1. Hf2W3VC6 (space group P3m1): DFT-PBEsol volume 10.6 Å^3/atom
2. Sc2CuRh3Si4 (space group C222): hybrid DFT (HSE06) volume 15.1 Å^3/atom
3. Y2S (space group P4/nmm): DFT (r2SCAN) volume 25.8 Å^3/atom
4. Ag4Rh (space group I4/m, #87): DFT-PBEsol volume 15.9 Å^3/atom
5. Cd3Zn4Se7 (space group R3m), +1% biaxial strain in the (0001) plane: DFT (r2SCAN) volume 25.6 Å^3/atom
6. Zn2NbTi (space group P4/mmm, #123): DFT (r2SCAN) volume 15.5 Å^3/atom
7. ZrRb2I6 (space group Fm-3m, #225): DFT (r2SCAN) volume 44.3 Å^3/atom
8. Mg2SiO4 (magnesium orthosilicate) (space group I-42d, #122): PET-OMat-S (machine-learned potential) volume 11.6 Å^3/atom; vs experiment: Mg2SiO4 (Pnma): volume = 10.37 Å³/atom (295 K, diffraction)